First-principles data

| crystal | symmetry | case | method | remark | result | lab value |
|---|---|---|---|---|---|---|
| PrErFeSi2 | C2/m | - | DFT-PBE | - | formation energy from the elements -0.61 eV atom⁻¹ | - |
| In2SSe2 | P3m1 | - | PBE+D3(BJ) | without LO-TO splitting | highest phonon wavenumber at q = 0 (without LO–TO splitting) 261 1/cm | - |
| In2AlAsSb2 | P3m1 | at 2 GPa | DFT-PBEsol | without LO-TO splitting | highest phonon wavenumber at q = 0 (without LO–TO splitting) 355 1/cm | - |
| wurtzite boron nitride | - | +3% uniaxial strain along [0001], other dimensions held | PBEsol+D3(BJ) | without LO-TO splitting | highest phonon wavenumber at q = 0 (without LO–TO splitting) 1101 1/cm | unstrained BN (hexagonal, AA' stacking, P63/mmc): highest zone-centre phonon 1367 cm⁻¹ (infrared spectroscopy) |
| TiSi2C3 | P3m1 | -4.5% biaxial strain in the (0001) plane, other dimensions held | PBE0 | - | calculated band gap Eg 2.50 eV | - |
| Mn3Zn | I4/mmm | - | DFT-PBE | - | net magnetic moment μ 0.54 μ_B/atom | - |
| InGaSbN3 | I4mm | - | DFT-PBE | - | density ρ 7.085 g cm⁻³; nearest-neighbor distance averaged over all atoms 2.158 Å; cell parameter a 3.245 Å; c-axis lattice parameter 15.50 Å; average of the 5 shortest interatomic distances from the Sb site 2.280 Å | - |
| calcite-type iron borate | - | - | DFT-PBE | not the ground state | cell volume per atom 9.4 Å^3/atom | volume 8.95 Å³/atom (diffraction) |
| PbCd5S2Se4 | Cm | -0.75% uniaxial strain along [010] | DFT-r2SCAN | - | total energy per atom referenced to zero strain 0.252 meV atom⁻¹; longitudinal stress in uniaxial tension (+) or compression (−) -0.296 GPa | - |
| β-silicon nitride | - | - | non-SCC DFTB (tight binding) | - | total-energy difference E − E_Fd-3m -727.2 meV atom⁻¹ | - |
| VNb2TaO8 | Cmm2 | - | SevenNet-0 (machine-learned potential) | - | cell volume per atom 12.1 Å^3/atom | - |
| TiNbH4 | R-3m | - | DFT-PBEsol | - | cell parameter a 3.147 Å; c-axis lattice parameter 15.41 Å; density ρ 5.457 g cm⁻³; nearest-neighbor distance averaged over all atoms 1.906 Å | - |
| WMo4 | Fmmm | +2% biaxial strain in the (001) plane, other dimensions held | MACE-MPA-0 (machine-learned potential) | - | total energy per atom referenced to zero strain 25.92 meV atom⁻¹; mean in-plane normal stress in the tension-positive convention 12.40 GPa | - |
| SnCdSSe | - | freestanding sheet | PET-OMat-S (machine-learned potential) | - | wavenumber of the lowest-lying optical phonon at the Brillouin zone centre (negative if imaginary) 64.59 1/cm | - |
| ordered Ga0.625Al0.375N | Cm | +2.4% biaxial strain in the (001) plane | DFT-PBE | - | cell parameter a 11.28 Å; b 6.521 Å; c-axis lattice parameter 5.111 Å; density ρ 4.783 g cm⁻³; nearest-neighbor distance averaged over all atoms 1.942 Å; minimum first-shell coordination distance d_min of N 1.909 Å | - |
| Cs2PdAs2 | Cmcm | - | DFT-PBE | - | cell volume per atom 35.6 Å^3/atom | - |
| LiPb2ReO6 | Fm-3m | - | DFT-r2SCAN | - | electron effective mass m* 0.75 m0 | - |
| SrCaRu2O6 | I-42m | at 12 GPa | DFT (LDA) | - | net magnetic moment μ 0.16 μ_B/atom | - |
| In4TeSe2S | P3m1 | - | r2SCAN+D3(BJ) | - | calculated direct gap Eg,dir 0.616 eV | - |
| SnBi | I-4m2 | +1.2% biaxial strain in the (100) plane | DFT-PBE | - | DOS within ~0.2 eV of EF 0.578 states/eV per atom; avg. Fermi velocity vF 10.38 10⁵ m/s; total energy per atom referenced to zero strain 1.869 meV atom⁻¹; mean in-plane normal stress in the tension-positive convention 0.456 GPa | - |
| In3Ga2AlP6 | P3m1 | +1.2% biaxial strain in the (0001) plane | PET-MAD-S 1.6+D3(BJ) (machine-learned potential) | - | cell volume per atom 23.1 Å^3/atom | - |
| Ni2MnSn | Fm-3m | on the lattice of Ni2MnGa | LDA (VWN) | - | DOS within ~0.2 eV of EF 0.678 states/eV per atom; avg. Fermi velocity vF 4.108 10⁵ m/s; spin polarisation of the electronic states near the Fermi level -30.61 %; maximum local spin moment 3.151 Bohr magnetons | - |
| Tl | Im-3m | - | PBE+D3(BJ) | - | cell volume per atom 29.5 Å^3/atom | volume 29.25 Å³/atom (diffraction) |
| vacancy-ordered double perovskite rubidium hexachlorostannate | - | - | DFT-PBE | - | cell volume per atom 31.7 Å^3/atom | volume 28.94 Å³/atom (diffraction) |